{"formula": "Al2Zn3S6", "sg": "#146", "xc": "r2SCAN+rVV10", "crystallographic density D_x [g/cm^3]": 3.28, "E_compound − E_competing phases [meV atom⁻¹]": 38, "cohesive energy of the solid [eV atom⁻¹]": 3.91}
{"formula": "LaMgGa4", "sg": "P6/mmm", "xc": "r2SCAN+rVV10", "G [GPa]": 36, "E-modulus [GPa]": 91}
{"formula": "Hf3MoC4", "sg": "R-3m", "xc": "r2SCAN", "mean atomic volume [Å³ per atom]": 11.9}
{"formula": "beta-Ni4Mo", "measured": "volume 11.66 Å³/atom (diffraction)", "xc": "r2SCAN", "mean atomic volume [Å³ per atom]": 11.3}
{"formula": "BaCu", "sg": "P63/mmc", "xc": "r2SCAN+rVV10", "E_form [eV atom⁻¹]": -0.02}
{"formula": "SrNdCuS3", "sg": "Pnma", "case": "(100) surface", "xc": "r2SCAN", "surface energy γ [J/m^2]": 0.75}
{"formula": "RhLa3O6(0001) surface", "sg": "#148", "xc": "r2SCAN", "surface energy γ [J/m^2]": 1.04}
{"formula": "Ga6Pd7Mg4", "sg": "#229", "xc": "r2SCAN", "E_form [eV atom⁻¹]": -0.62}
{"formula": "Ir2CaBa3O9", "sg": "#164", "xc": "r2SCAN", "E_form [eV atom⁻¹]": -2.20}
{"formula": "ordered CuBSe1.5S0.5", "sg": "#5", "xc": "HSE06", "E_form [eV atom⁻¹]": -0.29}
{"formula": "TiGa24Si7C8N24", "sg": "#8", "xc": "r2SCANh", "net magnetization [μB per atom]": 0.00}
{"formula": "Ag16Hg8MnSn7Se32", "sg": "Cm", "xc": "r2SCAN+rVV10", "bulk modulus B [GPa]": 47}
{"formula": "ZrTlKS3", "sg": "#11", "xc": "r2SCAN+rVV10", "net magnetization [μB per atom]": 0.00}
{"formula": "ZrGd3O", "sg": "#221", "xc": "r2SCAN", "E_form [eV atom⁻¹]": -1.12}
{"formula": "BaMg2Si2O7", "sg": "Cmcm", "xc": "r2SCAN+U ΔSCF, scaled to measurement", "estimated lowest 4f→5d absorption energy of Ce³⁺ [eV]": 4.36}
{"formula": "GaMoO4", "sg": "I41md", "xc": "r2SCAN+U, quasi-harmonic to first order", "average linear thermal expansion coefficient at room temperature (r2SCAN+U) [ppm/K]": 4.7, "average linear CTE (300–1000 K, r2SCAN+U) [ppm/K]": 6.0, "Grüneisen γ (r²SCAN+U, 300 K)": 1.07, "product of volumetric thermal expansion coefficient and isothermal bulk modulus at room temperature (r2SCAN+U) [MPa/K]": 3.05}
{"formula": "Ta24W7Sb", "sg": "Fmmm", "xc": "r2SCAN", "crystallographic density D_x [g/cm^3]": 16.97, "E_compound − E_competing phases [meV atom⁻¹]": 32, "cohesive energy of the solid [eV atom⁻¹]": 7.84, "DOS at the Fermi level [per eV per atom]": 0.91}
{"formula": "HgNi2Th2", "sg": "#127", "xc": "r2SCAN", "G [GPa]": 33, "E-modulus [GPa]": 91}
{"formula": "Ta3Se2", "sg": "I4/mmm", "xc": "rev-vdW-DF2", "E_form [eV atom⁻¹]": -0.50}
{"formula": "SnTiO4", "sg": "#109", "xc": "DD-r2SCANH with spin-orbit coupling", "DD-r²SCANH direct–fundamental gap difference E_g,dir − E_g [eV]": 0.00}
{"formula": "In2Pt3(10-13) surface", "sg": "#194", "xc": "r2SCAN", "E_vac − E_F [eV]": 4.76}
{"formula": "Ca3Tl2Cl8", "sg": "#12", "xc": "the study of doping limits (r2SCAN, against HSE06's band edges)", "p-type dopability limit above the valence band edge [eV]": 0.93}
{"formula": "TiTl2O3(201) surface", "sg": "#62", "xc": "r2SCAN", "surface energy γ [J/m^2]": 0.31}
{"formula": "SnS2", "sg": "#227", "measured": "SnS2 (P-3m1): band gap 2.2 eV (n-type)", "xc": "DD-r2SCANH with spin-orbit coupling", "calculated band-gap energy [eV]": 2.41}